Computed values

Q: What does DFT (r2SCAN) give for MgCd3S4 in I-42m?
A: The volume is 24.7 Å³ per atom.

Experiment gives Pt (Fm-3m) a volume of 15.08 Å³/atom (diffraction).
Q: What does GFN1-xTB (tight binding) give for Pt in I4/mmm?
A: The volume is 17.3 Å³ per atom.

Task: estimate the DFT-PBEsol result for WV4 in P-1.
Answer: volume 13.5 Å³ per atom

Q: What does DFT-PBEsol give for O4 Si1 Sn1 in #65?
A: The volume is 10.0 Å³ per atom.

Task: estimate the DFT-PBEsol result for Br2 Cs1 I4 In2 Y1 in #1.
Answer: volume 44.3 Å³ per atom

Task: estimate the PET-MAD-S 1.6 (machine-learned potential) result for WIr3O8 in R-3.
Answer: volume 9.9 Å³ per atom

In the lab, unstrained Hf1 O3 Pb1 (Pbam) shows a volume of 13.97 Å³/atom (diffraction).
Task: estimate the PET-OMat-S+D3(BJ) (machine-learned potential) result for Hf1 O3 Pb1 in #160 (-2.25% biaxial strain parallel to (0001)).
Answer: volume 14.0 Å³ per atom

Q: What does DFT (r2SCAN) give for Si2 Ti2 V1 in #127?
A: The volume is 14.4 Å³ per atom.

Task: estimate the DFT (r2SCAN) result for Cu3 Ir1 Mg6 Rh2 in #12.
Answer: volume 14.8 Å³ per atom

Q: What does SevenNet-0 (machine-learned potential) give for B2 In1 S1 Zr4 in #187?
A: The volume is 17.9 Å³ per atom.

In experiments on unstrained ZnO (P63mc), the volume is 11.80 Å³/atom (diffraction).
Task: estimate the DFT-PBEsol result for BCT-ZnO (+2.4% [001] uniaxial strain).
Answer: volume 12.3 Å³ per atom

Q: What does DFT-PBEsol give for As1 Ca1 Mg1 Sb1 Sr1 in #36?
A: The volume is 28.7 Å³ per atom.

Q: What does SevenNet-l3i5 (machine-learned potential) give for AgSnGaF6 in P3 (-3% biaxial strain in the (0001) plane)?
A: The volume is 14.6 Å³ per atom.

Task: estimate the hybrid DFT (HSE06) result for C1 Cr2 La1 Si2 in #123 (+0.5% [001] uniaxial strain).
Answer: volume 14.3 Å³ per atom

Q: What does SOGGA give for Mg1 Pd6 Sr1 in #123?
A: The volume is 16.3 Å³ per atom.

Task: estimate the PET-MAD-S 1.6 (machine-learned potential) result for Bi1 Br3 Cl3 Li2 Rb1 in #1.
Answer: volume 32.2 Å³ per atom